{"formula": "ordered GaAs₀.₈₇₅Sb₀.₁₂₅", "sg": "P3m1, no. 156", "case": "neutral native As interstitial, 48-atom supercell", "xc": "DFT-HSE06", "calculated E_LUMO − E_HOMO [eV]": 0.000}
{"formula": "AlCo₄W", "sg": "P-3m1, no. 164", "case": "Fe dopant on a Co site (site 2 of 3), sublattice concentration 1/24", "xc": "DFT-PBEsol", "density of states within about 0.4 eV of the Fermi energy [states/eV per atom]": 1.311, "near-EF spin polarization [%]": -5.34, "total spin moment per cell [μB]": 4.721, "max. atomic spin moment ms [μB]": 0.565}
{"formula": "NbHf₂CN₂", "sg": "I4mm, no. 107", "case": "(100) facet, film 9.5 angstroms in thickness", "xc": "r²SCAN+SOC", "density of states within about 0.2 eV of the Fermi energy [states/eV per atom]": 0.422}
{"formula": "ZrLaGe", "sg": "P4/nmm, no. 129", "case": "neutral vacancy on the Zr sublattice, 24-atom supercell", "xc": "r²SCAN+SOC", "density of states within about 0.4 eV of the Fermi energy [states/eV per atom]": 1.084}
{"formula": "langasite Ba₃Fe₃Si₂TaO₁₄", "case": "neutral vacancy on the Si sublattice, 46-atom supercell", "xc": "DFT-HSE06", "remark": "not the ground state", "total spin moment per cell [μB]": 28, "max. atomic spin moment ms [μB]": 4.006}
{"formula": "Co2FeSi", "sg": "Fm-3m", "xc": "OFR2", "density of states within about 0.4 eV of the Fermi energy [states/eV per atom]": 0.867, "near-EF spin polarization [%]": -63.28, "max. atomic spin moment ms [μB]": 2.906, "experiment": "ordered moment = 2.6 μB (L2_1 full Heusler, for Fe, 300 K, XMCD at L2)"}
{"formula": "PdSr₂Ba₂", "sg": "P4/mmm, no. 123", "case": "neutral vacancy on the Pd sublattice, 30-atom simulation cell, with respect to the elemental phases", "xc": "DFT-r2SCAN", "E_f [eV]": 1.21}
{"formula": "AlFeCu₂O₄", "sg": "P-3m1, no. 164", "case": "(10-10) facet, film 12.2 angstroms in thickness", "xc": "DFT-r2SCAN", "max. atomic spin moment ms [μB]": 4.014}
{"formula": "CrSbS3", "sg": "Pnma", "case": "(001) surface, 6.3 Å film", "xc": "DFT (LDA)", "E_vac − E_VBM [eV]": 4.77}
{"formula": "Zn₃Mo", "sg": "P6₃/mmc, no. 194", "case": "(0001) facet, film 4.4 angstroms in thickness", "xc": "DFT-HSE06", "calculated VBM–CBM gap [eV]": 0.00}
{"formula": "Cu₂NiPt", "sg": "I-4m2, no. 119", "case": "Co dopant on a Cu site (site 1 of 2), 25% Co-doped", "xc": "DFT (LDA)", "near-EF spin polarization [%]": -32.86, "total spin moment per cell [μB]": 2.655, "max. atomic spin moment ms [μB]": 1.548}
{"formula": "AlNiPd₄P", "sg": "P4/mmm, no. 123", "case": "Cu dopant on a Pd site, sublattice concentration 1/16", "xc": "MACE-MPA-0 (machine-learned potential)", "substitutional energy [eV]": 0.75}